Calculated properties

tetragonal N3Ti2Y (No. 139)
functional: HSE
mean atomic volume: 11.1 Å^3/atom

Ba2Pt (R-3m)
functional: r²SCAN
mean atomic volume: 46.0 Å^3/atom

trigonal AlAsGa3N3 (No. 156)
functional: LDA
mean atomic volume: 13.4 Å^3/atom

fluorite O2Th, under uniaxial strain of -0.75% in the [111] direction
functional: r²SCAN
mean atomic volume: 14.6 Å^3/atom
lab value: unstrained O2Th (Fm-3m): volume = 14.57 Å³/atom (diffraction)

tetragonal C2Mg (No. 136), (001) in-plane biaxial strain of +0.5%
functional: GGA-PBEsol
mean atomic volume: 12.7 Å^3/atom

monoclinic LaLuO6Y2 (No. 6), under uniaxial strain of +0.5% in the [100] direction
functional: PET-OMAD-S (machine-learned potential)
remark: doubtful: it relaxed to a cell whose proportions differ from the given one's by over 8%
mean atomic volume: 14.1 Å^3/atom

rhombohedral Mg2S3Te2Zn3 (No. 160), under uniaxial strain of +1% in the [1-100] direction
functional: AM05
mean atomic volume: 24.8 Å^3/atom

orthorhombic CHf2N2Ti2 (No. 44)
functional: MACE-MPA-0 (machine-learned potential)
mean atomic volume: 12.4 Å^3/atom

Ca2Tl3Al (Cm)
functional: LDA
mean atomic volume: 25.3 Å^3/atom

KN3 (P4/mmm)
functional: LDA
mean atomic volume: 15.3 Å^3/atom
lab value: KN3 (I4/mcm): volume = 16.62 Å³/atom (diffraction)

cubic Cu4ScZn (No. 216)
functional: HSE
mean atomic volume: 14.0 Å^3/atom

In2SnI4 (C2/m), at 0.5 GPa
functional: r²SCANh+SOC
mean atomic volume: 39.2 Å^3/atom